Calculated properties

When Rb2CuTaSe4 [Fddd] is calculated with r²SCAN+rVV10, the shear modulus is 9 GPa and the Young's modulus is 25 GPa.
When Ge in dilute solid solution in Hf6CN2 [P-31m] is calculated with DFT-r2SCAN, the heat of solution of Ge is 0.73 eV, the heat of solution of Ge at saturation is 2.65 eV and the change of volume by one atom of Ge is 12.4 Å³.
When cadmium chromate [I41/a] is calculated with DFT-r2SCAN, the static permittivity behind the polarons is 15.1 and the mean energy of the longitudinal polar phonons is 42 meV.
When SrBi4O8 [P-1] is calculated with DFT-r2SCAN, the volume is 18 Å³ per atom.
When NdCoGaH [P4/nmm] is calculated with DFT-r2SCAN (remark: 4f moments left out), the magnetic moment is 0.0 μB per atom.
When BaMg24Zn7S32 [P-43m] is calculated with r²SCANh, the formation energy is -1.5 eV per atom.
We ran r²SCAN+rVV10 on YNbGe [P4/nmm] and found that its elongation of the equilibrium shape is 1, its flatness of the equilibrium shape is 1.55, its share of the equilibrium shape on its main form of face is 33 %, its mean surface energy of the equilibrium shape is 1.665 J/m², its formation energy of a 5 nm particle is -0.482 eV per atom and its sphericity of the equilibrium shape is 0.91.
When Cu2ZnSiSe3S [Cm] is calculated with DFT-r2SCAN, the magnetic moment is 0.0 μB per atom.
We ran HSE06+D3 on Ag2CdSnTe4 [I-4] (no spin) and found that its calculated least direct gap is 0.91 eV and its density is 6.17 g/cm³.
We ran DFT-r2SCAN on DyCoSi2 [Cmcm] and found that its formation energy is -0.8 eV per atom.
We ran DFT-r2SCAN on NaSr2Si3O8(OH) [P-1] and found that its volume is 13 Å³ per atom.
We ran DFT-r2SCAN on Fe2NiB [I-4] and found that its density is 7.79 g/cm³, its energy above competing phases is 60 meV/atom, its cohesive energy is 5.19 eV/atom and its states at Fermi level is 0.60 per eV per atom.
We ran DFT-PBEsol on orthorhombic CaMoO3 and found that its shear modulus is 76 GPa and its Young's modulus is 200 GPa.
We ran DFT (HSE06) on defect chalcopyrite manganese thiogallate (start: HSE06) and found that its band gap of the HSE06 run from which G0W0 starts is 3.53 eV.
We ran DFT-r2SCAN on Lu5Si3N [P63/mcm] and found that its formation energy is -1.1 eV per atom.
We ran a hybrid's calculation of manganese's light (HSE06 ΔSCF on r²SCAN+U's structure, scaled to measurement) on rocksalt magnesium selenide [Fm-3m] and found that its energy of Mn²⁺'s emission is 1.965 eV.
We ran DFT-r2SCAN on Cu3MnTe4 [P-43m] and found that its shear modulus is 15 GPa and its Young's modulus is 39 GPa.
We ran a fit to the RPA's screening (on r²SCAN's bands) on Bi4O3(BO3)2 [P21/c] and found that its inverse range of the screening is 1.32 Å⁻¹.
When the (001) surface of TiTa2O6 [P-1] is calculated with DFT-r2SCAN, the surface energy is 1.3 J/m².
When LiTl2Er2W4O16 [P1] is calculated with r²SCAN+U, the formation energy is -2.5 eV per atom.
When Mg2Zr [I4/mmm] is calculated with DFT-r2SCAN, the magnetic moment is 0.0 μB per atom.
We ran DFT-r2SCAN on the (110) surface of Ba16Zr12Ti3GeO48 [Fm-3m] and found that its surface energy is 1.1 J/m².
We ran rev-vdW-DF2 on montroydite (HgO) [Pnma] and found that its density is 10.61 g/cm³ and its energy above competing phases is -342 meV/atom. As measured, HgO (Pnma) has a density of 11.14 g/cm³ (293 K, red form).
When Y3VO6 [R-3] is calculated with DFT-r2SCAN, the density is 5.06 g/cm³, the energy above competing phases is 27 meV/atom and the cohesive energy is 6.97 eV/atom.